## HgSn3SbP in P21/m
r²SCAN results
volume: 27.9 Å³/atom

## MgZnTeSe in R3m
HSE06 results
volume: 27.9 Å³/atom

## MnPtSb in F-43m
r²SCAN results
volume: 20.0 Å³/atom
experiment: volume = 19.81 Å³/atom (diffraction)

## NiGaCrO4 in P4122, tetragonal
r2SCAN+U results
volume: 10.1 Å³/atom

## Ag2MgGeTe4 in I-4, tetragonal
HSE06 results
volume: 32.1 Å³/atom

## HfTi4N5 in I4/m, tetragonal
r²SCAN results
volume: 10.0 Å³/atom

## AgSbTeO6 in Imma, orthorhombic
r²SCAN results
volume: 14.7 Å³/atom

## AgTiF6 in P-1, triclinic
r²SCAN results
volume: 13.8 Å³/atom
experiment: volume = 14.10 Å³/atom (diffraction)

## Na2ZnO2 in P21/c
HSE06 results
volume: 13.1 Å³/atom

## Ba24Sr11ZrO36 in Pmmm, orthorhombic
r²SCAN results
volume: 19.6 Å³/atom

## Ti3W13 in Amm2, orthorhombic
r²SCAN results
volume: 15.8 Å³/atom

## Sc4SeS2 in Cmcm, orthorhombic
r²SCAN results
volume: 19.2 Å³/atom

## CdZnO2 in I-42d, tetragonal
r²SCAN results
volume: 13.8 Å³/atom

## 2H-AuAlO2 in P63/mmc
r2SCAN+U+rVV10 results
volume: 11.0 Å³/atom

## ScMn6Si6 in P6/mmm, hexagonal
r²SCAN results
volume: 13.0 Å³/atom

## ScSnO in P4/nmm
r²SCAN results
volume: 17.5 Å³/atom

## 3R-TaSe2 in R3m, rhombohedral
r2SCAN+rVV10 results
volume: 22.3 Å³/atom
experiment: TaSe2 (P63/mmc): volume = 21.67 Å³/atom (diffraction)

## CsMo3Te3 in P63/m, hexagonal
r2SCAN+rVV10 results
volume: 29.2 Å³/atom

## HfCuGeAs in P4/nmm, tetragonal
r2SCAN+rVV10 results
volume: 16.2 Å³/atom

## Mg8Be(AsO3)(As2O7)3(AsO4)·8H2O in P1, no spin
r²SCAN results
volume: 10.1 Å³/atom

## Mn3Zn11 in Immm, orthorhombic
r²SCAN results
volume: 14.7 Å³/atom

## Cu2BeGeS4 in I-4
r²SCAN results
volume: 17.1 Å³/atom

## Ba2SiS4 in Pnma
r²SCAN results
volume: 26.5 Å³/atom

## Pb7Ni8GeI8O48 in P1, triclinic
HSE06 results
volume: 13.6 Å³/atom

## Zr10In3Sn3 in P-62m, hexagonal
r2SCAN+rVV10 results
volume: 22.6 Å³/atom

## CsPr2Ag3Te5 in Cmcm, orthorhombic
r2SCAN+rVV10 results
volume: 32.2 Å³/atom
experiment: volume = 32.10 Å³/atom (293 K, diffraction)

## Ho6Ga2Al in Immm, orthorhombic
r²SCAN results
volume: 26.2 Å³/atom

## Hf8Ti2FeSb5 in I422
r²SCAN results
volume: 20.2 Å³/atom

## GdO(NO3) in Aem2, orthorhombic
r2SCAN+rVV10 results
volume: 12.3 Å³/atom

## Be in P63/mmc
r²SCAN results
volume: 7.9 Å³/atom
experiment: volume = 8.11 Å³/atom (diffraction)

## CaNi4O8 in R-3m, rhombohedral
r²SCAN results
volume: 11.9 Å³/atom

## ErCu4Be in R3m, rhombohedral
r²SCAN results
volume: 13.3 Å³/atom